Calculated properties

r2SCAN+U gives Mo31PO48 (R3) a volume of 12.0 Å³ per atom.

DFT (r2SCAN) gives La23FeAl72 intermetallic (P-6m2, no. 187) a volume of 22.1 Å³ per atom.

DFT (r2SCAN) gives Cr7TcN16 (P-6m2) a volume of 8.0 Å³ per atom.

DFT-PBEsol gives CeCoAl4 intermetallic (Pmma, no. 51) a volume of 17.0 Å³ per atom.

DFT (r2SCAN) gives the strontium iridium oxide SrIr2O6 (P-31m, no. 162) a volume of 14.1 Å³ per atom.

r2SCAN+rVV10 predicts that the barium niobium oxide Ba3Nb2O7 (I4/mmm, no. 139) has a volume of 15.0 Å³ per atom.

DFT (r2SCAN) predicts that L21 InAg2Pr has a volume of 22.6 Å³ per atom. As measured, it has a volume of 22.13 Å³/atom (diffraction).

DFT (r2SCAN) predicts that the scandium hafnium nitride Sc4HfN4 (I4/m, no. 87) has a volume of 12.8 Å³ per atom.

DFT (r2SCAN) predicts that CeTeO5 (C2/c, no. 15) has a volume of 14.2 Å³ per atom.

DFT (r2SCAN) predicts that ScZnAl2 intermetallic (P4/mmm, no. 123) has a volume of 16.8 Å³ per atom.

DFT (r2SCAN) predicts that Cu3N (copper nitride) (Pm-3m, no. 221) has a volume of 13.6 Å³ per atom. Experiment gives it a volume of 13.87 Å³/atom (diffraction).

DFT (r2SCAN) predicts that the thulium platinum copper silicide TmPtCuSi2 (I-4m2, no. 119) has a volume of 16.0 Å³ per atom.

hybrid DFT (HSE06) gives BeAg2GeS4 (I-4, no. 82) a volume of 19.9 Å³ per atom.

r2SCAN+rVV10 predicts that AgCdInSe3 (C2221) has a volume of 27.9 Å³ per atom.

r2SCAN+rVV10 gives CdCl2-type nickel chloride a volume of 19.6 Å³ per atom. As measured, it has a volume of 20.31 Å³/atom (diffraction).

DFT (r2SCAN) predicts that Cu4Hg8Ga3RhS16 (I-4) has a volume of 21.9 Å³ per atom.